With r²SCAN, we obtain for the (11-20) surface of In2CO (P3m1) (3.7 Å film) a CBM depth below vacuum of 4.73 eV.

With MS2, we obtain for quartz-type germanium(IV) oxide(0001) surface (9.4 Å thick film) a CBM depth below vacuum of 4.86 eV.

Calculations on an atomically thin sheet of monoclinic ScSbSTe2 (Cm, no. 8) (2-layer-thick film) with HSEsol (remark: doubtful: the step to a band edge, which was taken from another method's bands, may not hold here) yield a CBM depth below vacuum of 4.52 eV.

With HSE06, we obtain for an atomically thin sheet of rhombohedral BiSbSeTe2 (R3m, no. 160) (thickness 1 layer) (remark: doubtful) a CBM depth below vacuum of 4.62 eV.

With PBE+rVV10L, we obtain for orthorhombic ruthenium(IV) sulfide(001) surface (Pnnm, no. 58) (19.8 Å thick film) a CBM depth below vacuum of 4.83 eV.

With r²SCAN, we obtain for orthorhombic SnSi2Ge3(100) surface (Pmn21, no. 31) (slab thickness 4.0 Å, H-passivated) a CBM depth below vacuum of 2.85 eV.

With PBE, we obtain for PbFCl-type BaFI(100) surface (6.9 Å thick film) a CBM depth below vacuum of 0.94 eV.

With HSE06@PBE, we obtain for an atomically thin sheet of monoclinic BiSb3Se3Te3 (Cm, no. 8) (thickness 1 layer) (remark: doubtful) a CBM depth below vacuum of 4.43 eV.

Calculations on the (010) surface of InGaAs2 (Cm) (8.3 Å film) with r2SCAN+D3(BJ) yield a CBM depth below vacuum of 3.86 eV.

Calculations on wurtzite aluminium arsenide(10-10) surface (14.0 Å thick film) with PBE+D3(BJ)+SOC yield a CBM depth below vacuum of 3.82 eV. When AlAs (F-43m) is measured, the electron affinity is 3.5 eV (approximate value).

Calculations on orthorhombic lithium selenoindate(010) surface (Pna21, no. 33) (8.4 Å thick film) with PBEsol yield a CBM depth below vacuum of 4.14 eV.

With LDA, we obtain for an atomically thin sheet of rhombohedral MoSeTe (R3m, no. 160) (3-layer-thick film) (remark: doubtful) a CBM depth below vacuum of 3.72 eV.

With LDA, we obtain for the (100) surface of HfO2 (P42/nmc) (10.8 Å film) a CBM depth below vacuum of 2.45 eV. In experiments on HfO2 (phase not stated), the electron affinity is 2.7 eV.

With PBE0@PBE, we obtain for the (110) surface of BN (F-43m) (5.1 Å film) a CBM depth below vacuum of 3.02 eV. When BN (cubic, F-43m) is measured, the electron affinity is -0.3 eV.

With r²SCAN, we obtain for a sheet of alpha-GeSe (Pnma) (2 layers) a CBM depth below vacuum of 3.48 eV. When GeSe (Pnma) is measured, the electron affinity is 4.27 eV (ionisation energy less the band gap).

Calculations on orthorhombic zinc monoarsenide(001) surface (Pbca, no. 61) (11.5 Å thick film) with r²SCAN yield a CBM depth below vacuum of 4.05 eV.

Calculations on rhombohedral InGa3AlP5(11-20) surface (R3m, no. 160) (7.8 Å thick film) with PBEsol yield a CBM depth below vacuum of 4.22 eV.

Calculations on zinc-blende tin monocarbide(110) surface (slab thickness 5.4 Å, H-passivated) with r²SCAN yield a CBM depth below vacuum of 2.25 eV.

Calculations on an atomically thin sheet of trigonal InGaSeTe (P3m1, no. 156) (3-layer-thick film) with PBE+D3(BJ) (remark: doubtful) yield a CBM depth below vacuum of 4.49 eV.

With PBE, we obtain for rhombohedral PbSnSSe(11-20) surface (R3m, no. 160) (6.4 Å thick film) a CBM depth below vacuum of 3.91 eV.

Calculations on tetragonal GeSiO4(100) surface (P-421m, no. 113) (8.7 Å thick film) with PBEsol yield a CBM depth below vacuum of 5.61 eV.

Calculations on the (11-20) surface of LuYO3 (P3m1) (7.2 Å film) with BLYP yield a CBM depth below vacuum of 1.60 eV.

Calculations on zinc-blende SiGe(110) surface (slab thickness 3.9 Å, H-passivated) with LDA yield a CBM depth below vacuum of 2.67 eV.

Calculations on an atomically thin sheet of orthorhombic lead monoselenide (Cmcm, no. 63) (thickness 1 layer) with HSE06@PBE yield a CBM depth below vacuum of 2.94 eV. Experiment gives PbSe (Fm-3m) an electron affinity of 4.2 eV.

Calculations on the (100) surface of GaAl2PAs2 (Imm2) (8.0 Å film) with RPBE+D3 yield a CBM depth below vacuum of 4.03 eV.

Calculations on trigonal LiCrPBr(11-20) surface (P3m1, no. 156) (5.3 Å thick film) with PBE yield a CBM depth below vacuum of 4.39 eV.

Calculations on the (11-20) surface of CdZnTe2 (P3m1) (6.7 Å film) with PBE+D3 yield a CBM depth below vacuum of 3.51 eV.

Calculations on monoclinic calcium metavanadate(110) surface (C2/m, no. 12) (10.3 Å thick film) with PBEsol yield a CBM depth below vacuum of 4.83 eV.

With HSE06@PBE, we obtain for a (11-20) thin film of InGaAlAs3 (approximately 8 Å thick, indexed in the ordered unit cell, with P on the outermost As sites) a CBM depth below vacuum of 3.81 eV.

With PBE+rVV10L, we obtain for an atomically thin sheet of rhombohedral Zn2PBr (R3m, no. 160) (thickness 1 layer) (remark: doubtful) a CBM depth below vacuum of 3.74 eV.

Calculations on tetragonal Pb2SSe(100) surface (P4/nmm, no. 129) (4.3 Å thick film) with HSE06@PBE yield a CBM depth below vacuum of 2.98 eV.

Calculations on a sheet of InSbSe3 (R3m) (1 layer) with r2SCAN+D4 (remark: doubtful) yield a CBM depth below vacuum of 4.48 eV.